Simulation summary

HSE03 run on Cu2O (Pn-3m, No. 224), (111) facet, 7.5 Å film finished: calculated minimum direct band gap = 1.662 eV [experimental value: bulk Cu2O (Pn-3m): band gap = 2.0 eV (bulk)]
HSE06@PBE run on NbTaY2O8 (P2, No. 3), point defect V_O^0 (site 2 of 4), 24-atom cell finished: calculated widest band gap in the vicinity of the Fermi level = 3.598 eV, calculated gap between the highest occupied and lowest unoccupied levels = 1.846 eV
PBEsol run on CuSrBaO3 (Imm2, No. 44) finished: E_form = -2.08 eV per atom
PBE run on Cr2AsSb (P-6m2, No. 187), (11-20) facet, 7.6 Å film finished: net magnetization = 1.45 μB/atom
PBEsol run on ReAgO4 (I41/a, No. 88), (001) facet, 5.7 Å film finished: conduction band minimum below the vacuum level = 5.29 eV
PBE+D3 run on Cu (Fm-3m), (111) surface, 16.8 Å film finished: density of states within about 0.2 eV of the Fermi energy = 0.313 states/eV per atom
rigid-ion Morse (force field) run on SnZr2Sr3O9 (Cmmm, No. 65) finished: Θ_D (elastic) = 573.2 K
r²SCAN run on Ti2ZrHfO8 (I-4, No. 82), point defect V_Ti^0 (site 2 of 2), 24-atom cell, from the pure elements (remark: doubtful: it includes the strain energy of another functional's geometry) finished: energy of formation = 15.59 eV
r²SCAN run on TiHfSi4 (P21/m, No. 11), point defect Hf_Ti^0, 24-atom cell, from the pure elements (remark: doubtful: it includes the strain energy of another functional's geometry) finished: energy of formation = 0.08 eV
HSEsol run on 4H-SnS2 (P63mc, No. 186), point defect P_S (site 1 of 2), 1 in 16 (remark: doubtful) finished: calculated widest band gap in the vicinity of the Fermi level = 0.434 eV [experimental value: undoped SnS2 (4-layer polytype, P63mc): band gap = 2.22 eV (optical absorption)]
PBEsol run on costibite CoSbS (Pmn21) finished: lattice parameter a = 3.581 Å, b-axis length = 4.791 Å, unit cell dimension c = 5.753 Å [experimental value: a = 3.608, b = 4.873, c = 5.852 Å (diffraction, on the paper's own axes)]
r2SCAN+rVV10 run on HfTi2N3 (P-3m1) finished: density of states within about 0.4 eV of the Fermi energy = 0.359 states/eV per atom
r²SCAN run on Pb3GeSi3C5 (P3m1, No. 156), point defect V_Pb^0 (site 1 of 3), 36-atom cell, from the pure elements (remark: doubtful: it includes the strain energy of another functional's geometry) finished: energy of formation = 4.24 eV
optB88-vdW run on SnGe2Se2Te (P3m1), (11-20) surface, 4.2 Å film (remark: doubtful: it includes the strain energy of another functional's geometry) finished: surface energy γ = 0.33 J/m2
MACE-MPA-0 (machine-learned potential) run on PbSnSTe (R3m), neutral Te vacancy, 28-atom cell, from the pure elements finished: energy of formation = 1.36 eV
PBE run on antiperovskite AlSc3C finished: lattice parameter a = 4.512 Å [experimental value: a = 4.48 Å (powder)]
r2SCAN+D3(BJ) run on Ga2Tl2SSe3 (P3m1, No. 156), point defect P_Se (site 2 of 3), 8.33% P (remark: doubtful: the moment doesn't fit the electron count, so bands are partly filled on this k-mesh) finished: calculated widest band gap in the vicinity of the Fermi level = 0.267 eV, calculated gap between the highest occupied and lowest unoccupied levels = 0.000 eV
GLLB-SC run on 3C-SiC, (110) facet, 6.2 Å film, hydrogen-capped finished: calculated E_gap = 4.13 eV [experimental value: bulk SiC (β (cubic, diamond-type), F-43m): band gap = 2.2 eV]
LDA run on CdSc2S4 (I41/amd, No. 141) finished: calculated widest band gap in the vicinity of the Fermi level = 0.696 eV, calculated gap between the highest occupied and lowest unoccupied levels = 0.696 eV [experimental value: CdSc2S4 (spinel, Fd-3m): optical gap = 2.3 eV (optical absorption)]
PBEsol run on W3Nb (Cmmm, No. 65), (010) facet, 6.8 Å film finished: surface energy γ = 3.43 J/m2
PBE+D3(BJ) run on ZrSeTe (P3m1, No. 156), isolated sheet, 2 layers finished: avg. NN distance r_NN = 2.748 Å, z_max − z_min of the atomic positions = 9.778 Å, average spacing between adjacent layers = 6.356 Å
LDA run on zinc-blende CdS, (110) facet, 10.3 Å film finished: surface energy γ = 0.61 J/m2
SevenNet-0 (machine-learned potential) run on Zr3HfN4 (Pm-3m, No. 221) finished: E_form = -1.73 eV per atom
WC run on CsSrBr3 (Pnma), (001) surface, 4.0 Å film finished: ionization energy = 5.70 eV